First-principles data

| Formula | Space group | Method | Result | experiment |
|---|---|---|---|---|
| LaBi2O4Br | P4/mmm, tetragonal | hybrid DFT (HSE06) | calculated smallest direct gap 2.87 eV | - |
| chalcopyrite ZnGeAs2 | I-42d | hybrid DFT (HSE06) | calculated smallest direct gap 1.12 eV | band gap 1.15 eV |
| 3R-tungsten disulphide | R3m, rhombohedral | hybrid DFT (HSE06) | calculated smallest direct gap 2.30 eV | smallest direct gap 2.06 eV (3R, 77 K, A exciton transition energy, exciton binding not added) |
| 1T-Li2MnO2 | - | DFT (r2SCAN) | calculated smallest direct gap 2.96 eV | - |
| tungsten sulfoselenide | P-6m2, hexagonal | hybrid DFT (HSE06) | calculated smallest direct gap 1.29 eV | WSeS (alloy, P63/mmc): optical gap 1.77 eV (1 layer, micro-photoluminescence peak) |
| KBi2InO6 | R3 | hybrid DFT (HSE06) | calculated smallest direct gap 2.46 eV | - |
| ZnIn2ZrS5 | P3m1, trigonal | hybrid DFT (HSE06) | calculated smallest direct gap 1.10 eV | - |
| InSbSe | P3m1, trigonal | hybrid DFT (HSE06) | calculated smallest direct gap 0.36 eV | - |
| barium metaniobate | Pbam, orthorhombic | DFT (r2SCAN) | calculated smallest direct gap 3.63 eV | BaNb2O6 (C2221): band gap 3.77 eV (powder, diffuse reflectance) |
| CdZnGe2O6 | C2/c | hybrid DFT (HSE06) | calculated smallest direct gap 3.66 eV; volumetric mass density 5.77 g/cm3 | - |
| lutetium arsenate | I41/a, tetragonal | hybrid DFT (HSE06) | calculated smallest direct gap 5.91 eV | - |
| Li2Al3O4N | R-3m, rhombohedral | hybrid DFT (HSE06) | calculated smallest direct gap 6.23 eV | - |
| KBeB3C2 | P212121, orthorhombic | hybrid DFT (HSE06) | calculated smallest direct gap 1.62 eV | - |
| LiBiO2 | Ibam, orthorhombic | hybrid DFT (HSE06) | calculated smallest direct gap 3.26 eV | - |
| AgRhS2 | P-31m, trigonal | hybrid DFT (HSE06) | calculated smallest direct gap 1.79 eV | - |
| PbBi2S4 | Imma, orthorhombic | hybrid DFT (HSE06) | calculated smallest direct gap 0.45 eV | - |
| Cu2Ga4Te7 | C2, monoclinic | hybrid DFT (HSE06) | calculated smallest direct gap 1.45 eV | Cu2Ga4Te7 (sphalerite, F-43m): optical gap 1.04 eV (300 K, absorption) |
| Nb3As2Se5 | I4mm, tetragonal | hybrid DFT (HSE06) | calculated smallest direct gap 1.43 eV; volumetric mass density 7.29 g/cm3; ΔE vs. competing phases 51 meV atom⁻¹ | - |
| LiTlO2 | Fd-3m, cubic | hybrid DFT (HSE06) | calculated smallest direct gap 2.12 eV | - |
| Rb4Na2(O2)3 | Immm, orthorhombic | hybrid DFT (HSE06) | calculated smallest direct gap 3.62 eV | - |
| niobium(V) oxybromide | Ama2, orthorhombic | hybrid DFT (HSE06) | calculated smallest direct gap 1.96 eV | - |
| tantalum pentafluoride | C2/m, monoclinic | hybrid DFT (HSE06) | calculated smallest direct gap 8.02 eV; calculated band gap with SOC 7.97 eV; volumetric mass density 4.12 g/cm3; ΔE vs. competing phases -790 meV atom⁻¹ | TaF5 (monoclinic, C2/m): density 5 g/cm³ (298 K) |
| Cu2SiTe2S | Cc, monoclinic | r2SCAN+rVV10 | calculated smallest direct gap 0.85 eV | - |
| LiCu2Br3 | Imm2, orthorhombic | hybrid DFT (HSE06) | calculated smallest direct gap 2.94 eV | - |